Calculations on fluorite TbO2 [Fm-3m] (4f electrons in the valence) with BLYP (remark: in its own antiferromagnetic order) yield a net magnetization of 0.00 μB/atom.
With optB86b-vdW, we obtain for wolframite NiWO4 a theoretical min. direct gap of 1.13 eV. Experimentally, NiWO4 (P2/c) has a smallest direct gap of 3.0 eV (nanostructure, UV-Vis-NIR absorbance).
Calculations on Ba2Cu3O4Cl2 [I4/mmm] with revPBE+D3 yield a Cu spin moment of 0.43 μ_B. Measurements on it find an ordered moment of 0.61 μB (for Cu, the larger of two copper sites' nearly equal moments, at 5 K, by neutron diffraction, on a powder).
Calculations on hexagonal InN (on the r2SCAN structure) with AFQMC, under hydrostatic pressure (remark: in a supercell of 12 atoms, carried to the infinite crystal by the RPA) yield a B0 of 144 GPa. As measured, InN (P63mc) has a bulk modulus of 126 GPa (wurtzite).
Calculations on cubic perovskite TlMnCl3 [Pm-3m] with vdW-DF3-opt2 yield an effective isotropic shear modulus μ of 19.2 GPa, an orientation-averaged Young's modulus of 49.6 GPa, an isotropic Poisson's ratio of 0.292, a c11 of 67.8 GPa, a c12 of 25.7 GPa and a c13 of 25.7 GPa.
With AM05, we obtain for beta-AgI a theoretical energy band gap of 1.35 eV. Experiment gives it a band gap of 2.8 eV.
With B3LYP, we obtain for bismuthinite (Bi2S3) a unit cell dimension a of 12.806 Å, a unit-cell parameter b of 4.053 Å and a unit-cell edge length c of 11.457 Å. Experiment gives Bi2S3 (Pnma) a = 11.322 Å (powder X-ray diffraction, on the paper's own axes).
With HSEsol, we obtain for lanthanum boride (LaB4) [P4/mbm] a unit cell dimension a of 7.262 Å and a unit-cell edge length c of 4.151 Å. When it is measured, a = 7.3, c = 4.17 Å (ThB4 type).
Calculations on B6O [R-3m] with PBE yield a ΔHf of -0.70 eV atom⁻¹.
With rev-vdW-DF2, we obtain for half-Heusler ErPdBi a c33 of 136 GPa, a c44 of 41.1 GPa and a c66 of 41.1 GPa.
With r²SCAN+D4, we obtain for eulytite-type Bi4Ge3O12 a B0 of 61 GPa.
Calculations on zinc-blende ZnS [F-43m] with revTPSS yield a c33 of 97.5 GPa, a c44 of 44.4 GPa and a c66 of 44.4 GPa. Measurements on it find a C44 of 46.1 GPa (cubic, 293 K).
With BLYP, we obtain for CdI2-type GeI2 [P-3m1] (remark: it relaxed far from the starting structure) a ΔHf of -0.36 eV atom⁻¹. Measurements on it find a formation enthalpy of -88.002 kJ/mol (298 K).
Calculations on LiInS2 [Pna21] with vdW-DF3-opt2 yield a ΔHf of -0.99 eV atom⁻¹.
Calculations on bcc Rb with HSE06+D3 yield a unit cell dimension a of 5.540 Å. Measurements on it find a = 5.7 Å (bcc).
With HSE06+D3, we obtain for cubic perovskite KMnF3 [Pm-3m] a V/N of 14.6 Å^3/atom. Measurements on KMnF3 (Pm-3m) find a volume of 14.65 Å³/atom (293 K, diffraction).
Calculations on Ni31Si12 [P321] with optB88-vdW yield a Ni spin moment of 0.00 μ_B.
Calculations on sodium tungsten oxide (Na2WO4) [Fd-3m] with HSE06 yield a ΔHf of -2.16 eV atom⁻¹. When it is measured, the formation enthalpy is -370.2 kcal/mol (298 K).
With r²SCANh, we obtain for AsI3 [R-3] a ΔHf of -0.21 eV atom⁻¹. Experimentally, it has a formation enthalpy of -13.6 kcal/mol (298 K).
Calculations on delafossite CoPdO2 [R-3m] with r²SCAN+D3 yield a V/N of 10.1 Å^3/atom.
Calculations on CsSCN [Pnma] with rev-vdW-DF2 yield an effective isotropic shear modulus μ of 5.41 GPa, an orientation-averaged Young's modulus of 14.5 GPa, an isotropic Poisson's ratio of 0.337, a c11 of 19.9 GPa, a c12 of 7.4 GPa and a c13 of 16.4 GPa.
Calculations on δ-Er2S3 [P21/m] with revTPSS (remark: 4f levels left out) yield a theoretical energy band gap of 1.44 eV. When Er2S3 (P21/m) is measured, the band gap is 2.58 eV (monoclinic, single crystal).
With rev-vdW-DF2, we obtain for niobium bromide (NbBr5) [P-1] a V/N of 30.7 Å^3/atom. Experiment gives it a volume of 30.28 Å³/atom (215 K, diffraction).
Calculations on orthorhombic SiS2 [Ibam] with r2SCAN yield a V/N of 26.6 Å^3/atom. Measurements on SiS2 (Ibam) find a volume of 24.96 Å³/atom (diffraction).
Calculations on rock-salt VN [Fm-3m] with PBE yield an effective isotropic shear modulus μ of 156 GPa, an orientation-averaged Young's modulus of 402 GPa, an isotropic Poisson's ratio of 0.289, a c11 of 608 GPa, a c12 of 172 GPa and a c13 of 172 GPa. In experiments on it, the shear modulus is 142 GPa (NaCl type) and the Young's modulus is 380 GPa (cubic, 298 K). In experiments on VN (Fm-3m), the Poisson's ratio is 0.256 (film, VRH average of measured elastic constants) and the C12 is 135 GPa (film, line-focus acoustic microscopy). In experiments on VN (cubic, Fm-3m), the C11 is 530 GPa (epitaxial single-crystal film on MgO(001), 1.2 um thick, SAW velocity directional variation).
With r²SCAN+D4, we obtain for delta-MoN [P63mc] a V/N of 10.0 Å^3/atom. Measurements on it find a volume of 10.01 Å³/atom (diffraction).
Calculations on C40 NbSi2 with r²SCAN+rVV10 yield a V/N of 14.5 Å^3/atom. Measurements on it find a volume of 14.60 Å³/atom (diffraction).
With vdW-DF3-opt2, we obtain for Th3P4-type La3S4 a net magnetization of 0.00 μB/atom.
Calculations on orthorhombic BeSiN2 [Pna21] with vdW-DF2 yield a c33 of 494 GPa, a c44 of 159 GPa and a c66 of 186 GPa.
With revTPSS, we obtain for W [Im-3m] a unit cell dimension a of 3.151 Å. Experimentally, it has a = 3.165 Å (cubic, 293 K, asymmetric X-ray film method).
Calculations on gray As [R-3m] with HSEsol, Reuss's bound, as under hydrostatic pressure (remark: it relaxed far from the starting structure) yield a B0 of 5 GPa. Experimentally, it has a bulk modulus of 41.2 GPa (single crystal, single-crystal X-ray diffraction in helium at room temperature).
With PBE+D3, we obtain for orthorhombic LaScO3 a unit cell dimension a of 5.792 Å, a unit-cell parameter b of 8.082 Å and a unit-cell edge length c of 5.666 Å. In the lab, it shows a = 5.794, b = 8.095, c = 5.678 Å (295 K, on the paper's own axes).